First-principles data

Formula  Symmetry  Functional  Remark  Result  experiment
triclinic C24H24CuN6O14S2  P-1  HSE06  -  calculated direct band gap 3.44 eV  -
BiIn2Te4  P4/nnc  HSE06  -  calculated direct band gap 1.61 eV; calculated SOC-corrected band gap 1.22 eV; calculated lowest direct energy gap with spin–orbit effects 1.31 eV  -
monoclinic K2UTeO7  P2_1/c  r²SCAN  -  calculated direct band gap 2.30 eV; calculated SOC-corrected band gap 2.10 eV  -
orthorhombic NiSbO4  Imma  HSE06  -  calculated direct band gap 2.65 eV; calculated SOC-corrected band gap 2.31 eV  -
rhombohedral NaZn4AsP2  R-3m  HSE06  -  calculated direct band gap 1.53 eV; calculated SOC-corrected band gap 1.02 eV  -
tetragonal Cs2RbCdH5  I4/mcm  HSE06  -  calculated direct band gap 3.49 eV; calculated SOC-corrected band gap 3.49 eV  -
RbVO3  Pbcm  GW (G0W0@r2SCAN)  -  calculated direct band gap 5.68 eV; Z(VBM) 0.74; CBM quasiparticle weight Z 0.75; calculated SOC-corrected band gap 5.64 eV; calculated lowest direct energy gap with spin–orbit effects 5.68 eV  band gap 3.1 eV (powder, 295 K, diffuse reflectance)
orthorhombic CsGdNiO3  Cmcm  HSE06  -  calculated direct band gap 3.55 eV  -
rhombohedral calcium cyanate (CaC2O2N2)  R3c  GW (G0W0@r2SCAN)  -  calculated direct band gap 6.47 eV; Z(VBM) 0.79; CBM quasiparticle weight Z 0.82  -
triclinic YCuW2O8  P-1  HSE06  -  calculated direct band gap 2.58 eV; calculated SOC-corrected band gap 2.35 eV; calculated lowest direct energy gap with spin–orbit effects 2.55 eV  -
rhombohedral La2ZnPtO6  R-3  HSE06  -  calculated direct band gap 3.45 eV; calculated SOC-corrected band gap 3.46 eV; calculated lowest direct energy gap with spin–orbit effects 3.46 eV  -
monoclinic C10H10CoN4O4  P2_1/c  HSE06  -  calculated direct band gap 4.58 eV  -
monoclinic RbGeH  P2_1/m  HSE06  -  calculated direct band gap 1.14 eV; calculated SOC-corrected band gap 1.04 eV  -
triclinic Sr22Nb10O47  P1  HSE06  -  calculated direct band gap 4.22 eV; calculated SOC-corrected band gap 4.14 eV  -
Ce4HfO10  R-3m  HSE06  -  calculated direct band gap 3.21 eV; calculated SOC-corrected band gap 3.09 eV; calculated lowest direct energy gap with spin–orbit effects 3.14 eV  -
orthorhombic MnTi2O5  Cmcm  HSE06  -  calculated direct band gap 2.87 eV  -
CuNiSbSe3  P212121  r²SCAN  -  calculated direct band gap 0.38 eV; calculated SOC-corrected band gap 0.34 eV  -
orthorhombic PmAcS3  Pnma  HSE06  4f levels left out  calculated direct band gap 1.83 eV; calculated SOC-corrected band gap 1.78 eV; calculated lowest direct energy gap with spin–orbit effects 1.78 eV  -
monoclinic BaIn2ThTe4  P2/m  r2SCAN+rVV10  -  calculated direct band gap 0.45 eV; calculated SOC-corrected band gap 0.28 eV  -
AgIn2SbTe2  I-4m2  HSE06  -  calculated direct band gap 0.50 eV; calculated SOC-corrected band gap 0.27 eV; calculated lowest direct energy gap with spin–orbit effects 0.27 eV  -
CaMgSi2O6  C2/c  GW (G0W0@r2SCAN)  -  calculated direct band gap 8.04 eV; Z(VBM) 0.81; CBM quasiparticle weight Z 0.87  -
triclinic Na3(H2SO4)(HSO4)3  P1  HSE06  -  calculated direct band gap 7.77 eV; calculated SOC-corrected band gap 7.77 eV  -
C10H20O2Si  P-1  HSE06  -  calculated direct band gap 6.82 eV; calculated SOC-corrected band gap 6.75 eV  -
monoclinic KLiMgCl4  P2_1/m  HSE06  -  calculated direct band gap 6.32 eV; calculated SOC-corrected band gap 6.30 eV  -
KCu(CO3)F  Pmc21  r2SCAN+U  -  calculated direct band gap 2.10 eV  -
cubic Si3As4  P-43m  HSE06  -  calculated direct band gap 1.02 eV; calculated SOC-corrected band gap 0.92 eV  -
monoclinic C16H17NO4SZn  P2_1  HSE06  -  calculated direct band gap 3.22 eV; calculated SOC-corrected band gap 3.20 eV  -
monoclinic germanium(II) sulfide (GeS)  P2_1/m  HSE06  -  calculated direct band gap 0.82 eV; calculated SOC-corrected band gap 0.46 eV  GeS (Pnma): smallest direct gap 1.6 eV (single crystal, room-temperature absorption), band gap 1.6 eV
triclinic Cs2K2Cd3O5  P-1  HSE06  -  calculated direct band gap 2.60 eV; calculated SOC-corrected band gap 2.60 eV  -
trigonal K3SrCd2Cl9  P-3m1  HSE06  -  calculated direct band gap 4.63 eV; calculated SOC-corrected band gap 4.61 eV  -
monoclinic cadmium thiogermanate (Cd4GeS6)  Cc  HSE06  -  calculated direct band gap 2.43 eV; calculated SOC-corrected band gap 2.43 eV  band gap 2.52 eV
monoclinic Ba2SrSb2  P2_1/c  HSE06  -  calculated direct band gap 1.85 eV; calculated SOC-corrected band gap 1.72 eV; calculated lowest direct energy gap with spin–orbit effects 1.80 eV  -